With GGA-PBEsol, we obtain for HfSiO$_{4}$ [Cmmm, #65] a cell volume per atom of 10 Å3/atom. When HfSiO4 (I41/amd) is measured, the volume is 10.73 Å³/atom (diffraction).
Calculations on GeSc$_{2}$Te$_{4}$ [Cmme, #67] with DFT-LDA yield a cell volume per atom of 27 Å3/atom.